Simulation summary

Compound	Symmetry	Case	Method	Remark	Result	experiment
Ag1 Au2 In1	F4̄3m, cubic	-	DFT-PBEsol	-	volume 17.9 Å³ per atom	-
Mn1 O8 Zr3	Fmm2, orthorhombic	-	DFT-r2SCAN	-	magnetic moment 0.00 μB per atom	-
Co5 Gd1	P6/mmm, hexagonal	-	LAK	-	magnetic moment 2.55 μB per atom	saturation moment per atom = 0.2 μB (hexagonal, 0 K)
AgAlMo2O8	P2/c	-	DFT-PBEsol	-	formation energy -2.02 eV per atom	-
Al1 B2 N4 Sc1	Pm, monoclinic	uniaxially strained by -1% along [001]	SevenNet-0 (machine-learned potential)	-	volume 8.5 Å³ per atom	-
C2 Hf1 N3 Nb4	R3m, rhombohedral	-	PET-OMat-S (machine-learned potential)	-	volume 11.4 Å³ per atom	-
NiAs-type AlP	P63/mmc	+1% biaxial strain in the (0001) plane, other dimensions held	DFT-PBE	-	lowest optical phonon at the zone centre (negative if imaginary) 171.8 cm⁻¹	-
Cs1 F3 Ti1	Pm3̄m, cubic	-	PET-OMat-S (machine-learned potential)	-	volume 16.5 Å³ per atom	-
Nb1 S8 Ta3	-	isolated sheet, biaxially strained in plane by +1%	DFT-PBEsol	-	lowest optical phonon at the zone centre (negative if imaginary) 89.22 cm⁻¹	-
Au1 Co2 Cu3 Sn6	P312, trigonal	uniaxially strained by +3.6% along [112̄0]	LAK	-	density of states within about 0.4 eV of the Fermi level 0.453 states/eV per atom	-
Co2 Nb1 Ru2 Ta1	Imm2, orthorhombic	-	DFT-r2SCAN	doubtful: it includes the strain energy of another functional's geometry	formation energy -0.04 eV per atom	-
gallium antimonide	I4̄m2, tetragonal	uniaxially strained by -2.25% along [110]	PET-MAD-S 1.6 (machine-learned potential)	-	lowest optical phonon at the zone centre (negative if imaginary) 75.43 cm⁻¹	-
NiAuSn8	C222	+1% biaxial strain in the (001) plane	MACE-MPA-0 (machine-learned potential)	-	volume 25.0 Å³ per atom	-
Hf2 N3 Nb2	R3m, rhombohedral	-	DFT-r2SCAN	doubtful: it includes the strain energy of another functional's geometry	formation energy -1.19 eV per atom	-
AlB2-type zirconium diboride	-	-3.6% equibiaxial strain in (0001)	PW91	-	volume 9.8 Å³ per atom	unstrained ZrB2 (P6/mmm): volume = 10.18 Å³/atom (diffraction)
Al2 In1 N4 Sc1	P3m1, trigonal	cell parameters taken from InGaAl₂N₄	DFT-PBE	-	mean distance to the nearest neighbour 1.927 Å; mean distance from the Sc site to its 4 nearest neighbours 2.035 Å	-
Al3 Ga1 Sb4	Cc, monoclinic	-	DFT-PBEsol	-	hole mass (harmonic mean over directions) 0.132 m_e	-
CuPt-ordered InGaP2	R3m	at 1 GPa	GFN1-xTB (tight binding)	-	lowest optical phonon at the zone centre (negative if imaginary) 51.87 cm⁻¹	-
Li9Sn4	P63/mmc	-0.8% biaxial strain in the (0001) plane	PBE+D3	-	density of states within about 0.4 eV of the Fermi level 0.237 states/eV per atom	-
GaBN2	P3m1	-	DFT-PBEsol	-	hole mass (harmonic mean over directions) 0.710 m_e; shear modulus (Hill average) 138.2 GPa; Young's modulus (Hill average) 349.1 GPa; elastic constant C11 400.4 GPa; elastic constant C12 163.3 GPa	-
Cl2 Cs1 Na1	Cmcm, orthorhombic	-	PET-OMat-S (machine-learned potential)	-	volume 32.4 Å³ per atom	-
Ge2 S1 Se1	-	isolated sheet, biaxially strained in plane by +4%	DFT (LDA)	-	energy relative to the unstrained cell 24.41 meV/atom; mean in-plane stress, positive in tension 2.280 N/m	-
N7 Nb1 Ti2 Zr4	R3̄m, rhombohedral	-1% equibiaxial strain in (0001)	DFT-PBE	-	lattice constant a 3.136 Å; lattice constant c 54.73 Å; density 6.964 g/cm³; mean distance to the nearest neighbour 2.218 Å; shortest distance from Nb to its first shell of neighbours 2.219 Å; longest distance from Nb to its first shell of neighbours 2.219 Å	-
Al2 S1 Se1	-	isolated sheet	DFT-r2SCAN	without LO-TO splitting	highest zone-center phonon 496 cm⁻¹	-